Measurements on TiO2 (Pbca) find a volume of 10.72 Å³/atom (diffraction). We ran Buckingham (force field) on brookite titanium(IV) oxide and found that its volume is 10.6 Å³ per atom.
We ran PET-OMat-S (machine-learned potential) on orthorhombic zinc silicon nitride and found that its volume is 10.6 Å³ per atom.